First-principles data

compound & space group & theory & remark & volume [Å³/atom] & measured \\
\hline
cubic vanadium(IV) carbide & - & DFT (PBE) & - & 9.0 & volume 9.14 Å³/atom (diffraction) \\
indium monophosphide & I4/mcm & DFT (PBEsol) & - & 20.1 & InP (F-43m): volume 25.27 Å³/atom (diffraction) \\
ordered MnSe$_{0.5}$Te$_{0.5}$ & R3m & MACE-MPA-0 (machine-learned potential) & not the ground state & 29.5 & - \\
H2SeO4 & P212121 & SevenNet-l3i5+D3(BJ) (machine-learned potential) & - & 11.4 & volume 11.54 Å³/atom (diffraction) \\